Simulation summary

[hybrid DFT (HSE06)] hexagonal BaTiO3 in P63/mmc: theoretical widest band gap in the vicinity of the Fermi level = 3.305 eV, theoretical ε(lowest unoccupied) − ε(highest occupied) = 3.305 eV [expt.: BaTiO3 (perovskite): band gap 3.2 eV (approximate, undoped)]
[HISS] alpha-cristobalite GeO2, (101) slab, d_slab = 12.3 Å: theoretical direct band gap = 6.150 eV [expt.: bulk GeO2 (rutile, P42/mnm): band gap 4.68 eV (10 K, optical absorption)]
[DFT (LDA)] monoclinic Cd5HgS3Se3 in Cm, no. 8 (remark: doubtful: the gap is so narrow that the bands may be inverted): directional harmonic mean hole mass ⟨1/m_h*⟩⁻¹ = 0.107 m0
[MACE-MPA-0 (machine-learned potential)] monoclinic Sr2CaPbSe4 in P2/m, no. 10, Al substitutional on Pb, substitution level 1/4: substitution energy E_sub = 0.8 eV
[vdW-DF2] gamma-H4NBr in P4/nmm: VRH shear modulus G = 8.36 GPa, Young's modulus (Voigt–Reuss–Hill average) = 21.20 GPa, elastic modulus C11 = 26.46 GPa, elastic modulus C12 = 16.48 GPa, elastic modulus C13 = 6.48 GPa, elastic modulus C33 = 26.63 GPa
[DFT (PBEsol)] cubic Ba2TiRuO6 in Fm-3m, no. 225: ΔH_f = -2.6 eV per atom
[optB86b-vdW] IrPTe, (100) film, about 10 Å thick (on the ordered crystal's own axes): work function φ = 5.0 eV
[HISS+SOC] rhombohedral Au2SnSb in R3m, no. 160, (11-20) slab, d_slab = 4.1 Å: theoretical electronic band gap = 0.0 eV
[hybrid DFT (HSE06)] MgRh2Zn2, (100) slab, slab thickness of about 14 Å, indexed in the ordered cell, Zn atoms nearest the surface replaced with In: N(E) within ~0.2 eV of E_F = 0.264 states/eV per atom
[hybrid DFT (HSE06)] VTaCSe2, 2D slab: N(E) within ~0.4 eV of E_F = 0.202 states/eV per atom
[optPBE-vdW] orthorhombic Ta3W2Mo2 in Fmmm, no. 69: N(E) within ~0.4 eV of E_F = 0.635 states/eV per atom
[DFT (r2SCAN)] orthorhombic BiPO4 in Cmcm, no. 63, (100) slab, d_slab = 7.0 Å: theoretical electronic band gap = 4.5 eV [expt.: bulk BiPO4 (P21/c): band gap 3.92 eV (powder, diffuse reflectance)]
[PET-OMat-S (machine-learned potential)] hexagonal PdWP2 in P63/mmc, no. 194: elastic modulus C44 = 77.73 GPa, VRH Poisson's ratio = 0.334, longitudinal sound speed in the polycrystalline material = 5.120 km/s, v_t (polycrystal) = 2.556 km/s, Debye characteristic temperature from elastic data = 343.2 K
[optPBE-vdW] Cd3ZnSTe3 in R3m, (11-20) surface, 6.6 Å film: ionization potential (IP) = 5.6 eV
[hybrid DFT (HSE06)] tetragonal CuTa2Sb3 in P-4m2, no. 115: theoretical electronic band gap = 0.0 eV
[r²SCAN+rVV10+SOC] monoclinic In2GaAlTe4 in C2, no. 5, (100) slab, d_slab = 10.5 Å (remark: doubtful: it includes the strain energy of another functional's geometry): specific surface energy = 0.4 J/m^2